Computed values

formula & space group & system & theory & remark & result & experimental value \\
\hline
γ-indium monoselenide & - & +2% uniaxial strain along [1-100] & revM11 & - & theoretical band gap 4.8 eV & unstrained InSe (γ, R3m): band gap 1.25 eV (single crystal, 298 K, PL peak energy, exfoliated multilayer flake about 20 nm thick, photoluminescence) \\
C7H10O5 & P1 & at 3 GPa & r2SCAN+D3(BJ) & - & lattice constant a 4.793 Å; lattice constant b 5.259 Å; lattice constant c 6.700 Å; density 1.822 g/cm³; mean distance to the nearest neighbour 1.114 Å; shortest distance from C to its first shell of neighbours 1.084 Å & - \\
cubic NiCr$_{2}$S$_{4}$ & Fd-3m, No. 227 & on the lattice of NiRh2S4 & GGA-PBEsol & doubtful & density of states within about 0.4 eV of the Fermi level 0.530 states/eV per atom; spin polarisation near the Fermi level 61.01 %; largest spin moment on one atom 2.491 μB & unstrained NiCr2S4 (C2/m): ordered moment 1.57 μB (for Cr, 1.8 K, powder neutron diffraction) \\
monoclinic Mg$_{5}$SnS$_{5}$Se & Pm, No. 6 & - & PET-OMat-S (machine-learned potential) & - & bulk modulus 66 GPa & - \\
hexagonal In$_{3}$AuAl$_{3}$Ge$_{2}$ & P-62m, No. 189 & +2.4% biaxial strain in the (10-10) plane & GGA-PBEsol & - & density of states within about 0.2 eV of the Fermi level 0.397 states/eV per atom; mean in-plane stress, positive in tension 2.563 GPa & - \\
tetragonal Nb$_{5}$Pt$_{2}$ & I4/mmm, No. 139 & - & HSEsol & - & theoretical band gap 0.0 eV & - \\
orthorhombic GeCl$_{2}$F$_{2}$ & Fdd2, No. 43 & - & G0W0+BSE & - & binding energy of the lowest direct exciton 2.636 eV; energy of the lowest bright exciton 6.748 eV; refractive index at 589 nm with excitons 1.527 & - \\
Y3AlO6 & R3 & - & GGA-PBEsol & - & mean electron mass 0.53 m_e & - \\